Simulation summary

1. InAl<sub>3</sub>Sb<sub>3</sub>As (P3m1), -1% biaxial strain in the (11-20) plane: CAM-B3LYP volume 28 Å³ per atom
2. HfNbSe<sub>4</sub> (P-3m1): r²SCAN+rVV10 volume 24 Å³ per atom
3. Si<sub>7</sub>GeSn<sub>6</sub> (Imm2), at 4 GPa: MACE-MPA-0 (machine-learned potential) volume 25 Å³ per atom
4. SrAg4Zn (P-6m2): r²SCAN+SOC volume 21 Å³ per atom
5. C<sub>4</sub>H<sub>2</sub>N<sub>2</sub>O<sub>4</sub> (P2<sub>1</sub>/c): r²SCAN+D3(BJ)-ATM volume 10 Å³ per atom; vs measured: volume = 10.12 Å³/atom (293 K, diffraction)
6. NbS<sub>2</sub> (P6<sub>3</sub>/mmc): r²SCAN+D3(BJ) volume 19 Å³ per atom
7. HfVPt2Se8 (P2/m), spins ferromagnetic: r²SCAN+D3(BJ) volume 22 Å³ per atom
8. NaFeH<sub>3</sub> (P6<sub>3</sub>/mmc), spins parallel: AM05 volume 10 Å³ per atom
9. Ti<sub>4</sub>MnCu (P4/mmm): PET-OMat-S (machine-learned potential) volume 15 Å³ per atom
10. C<sub>4</sub>H<sub>4</sub>N<sub>8</sub>O<sub>2</sub> (P2<sub>1</sub>/c), at 4.5 GPa: HSE06+D3(BJ) volume 9 Å³ per atom; vs measured: C4H4N8O2 (P21/c) at ambient pressure: volume = 10.03 Å³/atom (153 K, diffraction)
11. Nb3SnC (Cmcm), +1% biaxial strain in the (100) plane: PET-OMat-S (machine-learned potential) volume 17 Å³ per atom
12. Zr<sub>3</sub>TiPt<sub>4</sub>Pd<sub>8</sub> (I4/mmm): HSE06 hybrid DFT volume 16 Å³ per atom
13. TiSb4 (Ibam): r²SCAN+D3(BJ) volume 25 Å³ per atom
14. W5Ta (P4/mmm), -1% biaxial strain in the (001) plane: DFT (PBEsol) volume 16 Å³ per atom
15. gamma-TiAl, +1.5% uniaxial strain along [110]: DFT-LDA volume 15 Å³ per atom
16. Pt<sub>10</sub>SnPb (Pmmm): DFT (PBEsol) volume 16 Å³ per atom